Simulation summary

formula; space group; case; functional; remark; result; observed
potassium copper niobium selenide (KCu2NbSe4); Ama2, orthorhombic; at 4 GPa; PW91; doubtful; direction-averaged hole mass mh (harmonic mean) 0.907 m_e; -
HfNb3; P2/m; -; DFT (PBEsol); doubtful; average band velocity magnitude at EF 3.549 10⁵ m/s; -
indium sesquioxide (In2O3); R-3, rhombohedral; -; DFT (PBEsol); -; "elastic stiffness coefficient c33 164.1 GPa; elastic stiffness coefficient c44 46.66 GPa; Poisson's ratio (Hill) 0.301; vL (polycrystal) 5.549 km s⁻¹; polycrystalline shear wave velocity 2.958 km s⁻¹; ΘD (elastic) 413.4 K"; -
K2Si2O5; I41/a; -2% biaxial strain in the (110) plane; DFT (PBEsol); -; "length of lattice vector c 7.536 Å; density ρ 2.445 g/cm^3; ⟨dNN⟩ 1.821 Å; min. K–1NN distance 2.559 Å; longest K–X distance (X = first-shell neighbor) 2.598 Å; strain perpendicular to the (110) plane 2.981 %"; unstrained K2Si2O5 (phase not stated): density 2.456 g/cm³ (298 K)
2H-tin(IV) sulfide; -; +2% biaxial strain in the (0001) plane; PBE+D3(BJ); doubtful; static dielectric constant κ 17; unstrained SnS2 (P-3m1): static permittivity 17.8 (in the basal plane)
PbCdSe2; P-6m2; -; DFT-LDA; doubtful: it includes the strain energy of another functional's geometry; formation enthalpy -0.2 eV/atom; -
scandium titanium tantalum oxide (ScTiTaO6); P4_2nm, tetragonal; -; MACE-MPA-0+D3(BJ) (machine-learned potential); -; bulk modulus B 207 GPa; -
Th-Ga compound ThGa2; P6/mmm, hexagonal; +0.75% biaxial strain in the (0001) plane; PET-OMat-S (machine-learned potential); -; atomic volume 23 Å3/atom; unstrained ThGa2 (P6/mmm): volume 22.17 Å³/atom (diffraction)
cadmium zinc telluride (CdZnTe2); P3m1, trigonal; -; DFT (PBEsol); -; softest optical mode frequency at q = 0 (negative if unstable) 30.80 cm⁻¹; -
Fe-Co-Ni compound Fe7Co4Ni3; P4/mmm, tetragonal; -1.5% uniaxial strain along [001]; EAM (force field); -; atomic volume 11 Å3/atom; -
Nb2W2Se5Te3; Pm; -; SevenNet-0 (machine-learned potential); doubtful: it includes the strain energy of another functional's geometry; formation enthalpy -0.6 eV/atom; -
barium strontium hafnium oxide (BaSrHf2O6); Imm2, orthorhombic; at 20 GPa; DFT-LDA; -; average electron effective mass 0.56 m_e; -